Computed values

Q: What does PET-OMat-S (machine-learned potential) give for monoclinic Bi2CuO6V (C2/m)?
A: The V/N is 13.0 A^3/atom.

Q: What does HSE give for LuCoSi (P4/nmm)?
A: The V/N is 16.4 A^3/atom.

Q: What does LDA give for monoclinic As6BiPRu4 (Cm) (remark: doubtful: it includes the strain energy of another functional's geometry)?
A: The enthalpy of formation is -0.28 eV atom⁻¹.

Task: estimate the r²SCAN result for In2CH2 (P-3m1).
Answer: calculated electronic band gap 1.24 eV

Task: estimate the RPA@r2SCAN result for BaMgC2O6 (R-3).
Answer: enthalpy of formation -2.33 eV atom⁻¹
Measurements on BaMgC2O6 (R-3c) find a formation enthalpy of -2351 kJ/mol (298.15 K, temperature dependence of the solubility product).

Task: estimate the GGA-PBEsol result for tetragonal ordered ZnS0.5Se0.5 (P-4m2) (at a pressure of 4.5 GPa) (remark: without LO-TO splitting).
Answer: ω_max(Γ) 337 cm⁻¹

Task: estimate the SevenNet-l3i5 (machine-learned potential) result for tetragonal Ga4Ni2Y (I4/mmm) (remark: without LO-TO splitting).
Answer: ω_max(Γ) 245 cm⁻¹

Task: estimate the GGA-PBEsol result for MgZn2S2Se (I-4m2).
Answer: calculated electronic band gap 1.93 eV

Task: estimate the r2SCAN+D3(BJ) result for BiSbAlS4Cl (Cm).
Answer: lowest ω_opt(Γ) (< 0 if imaginary) 50.33 cm⁻¹

Task: estimate the r²SCAN result for arsenopyrite (AsFeS) (at a pressure of 4.5 GPa).
Answer: Debye temperature ΘD from the average sound velocity 630.8 K

Q: What does r²SCAN give for monoclinic In4N3P (Pm)?
A: The V/N is 17.8 A^3/atom.

Task: estimate the GGA-PBEsol result for TiV2TaSi4 (Pmm2).
Answer: enthalpy of formation -0.43 eV atom⁻¹

Q: What does rev-vdW-DF2 give for monoclinic Hf2Se4Te2Ti (C2/m)?
A: The enthalpy of formation is -1.10 eV atom⁻¹.

Q: What does PET-OMat-S (machine-learned potential) give for rhombohedral Hg2S5SeZn4 (R3m)?
A: The V/N is 22.9 A^3/atom.

Q: What does LDA give for cubic Ca2H6Ru (Fm-3m)?
A: The calculated lowest direct bandgap is 2.385 eV.

Task: estimate the HSE result for infinite-layer CuO2Sr (P4/mmm) (under +4.5% shear between [110] and [001]) (remark: without LO-TO splitting).
Answer: ω_max(Γ) 510 cm⁻¹
Experiment gives unstrained CuO2Sr (Cmcm) a highest zone-centre phonon of 580 cm⁻¹ (single crystal, polarized far-infrared reflectivity fit).

Task: estimate the HSE result for rhombohedral Co3GaSc2 (R-3m) (uniaxially strained by +1% along [1-100]).
Answer: V/N 13.9 A^3/atom

Task: estimate the r²SCAN result for monoclinic F6H3InTl2 (C2/m).
Answer: V/N 19.2 A^3/atom

Task: estimate the r²SCAN result for Rb2TaSCl5 (I4mm).
Answer: length of lattice vector a 7.040 Å, lattice parameter c 10.44 Å, ρ_calc 3.604 g/cc and avg. NN distance rNN 2.630 Å

Q: What does HSE give for orthorhombic ordered In0.8Ga0.2As (Imm2) (uniaxially strained by -1% along [100])?
A: The calculated lowest direct bandgap is 0.479 eV.
As measured, In0.8Ga0.2As (alloy, zinc blende, F-43m) has a band gap of 0.56 eV (film, 77 K, photoluminescence).

Task: estimate the SOGGA result for cubic Al7Co (Fm-3m) (fixed CoPd7 cell) (remark: without LO-TO splitting).
Answer: ω_max(Γ) 439 cm⁻¹

Q: What does GGA-PBEsol give for Hg4STe2Se (Cm)?
A: The bulk elastic modulus is 45 GPa.

Task: estimate the r²SCAN result for paramontroseite VO2 (Pnma) (-1.2% biaxial strain in the (010) plane).
Answer: magnetization M 0.33 μ_B/atom

Task: estimate the MACE-MPA-0 (machine-learned potential) result for tetragonal CuIn2Zr (P4/mmm) (remark: without LO-TO splitting).
Answer: ω_max(Γ) 190 cm⁻¹